RbLa9Ir4O24 (I4/m): theory against experiment

Volume: calculated: r²SCAN 14.12 Å³/atom | expt.: 14.04 Å³/atom (diffraction)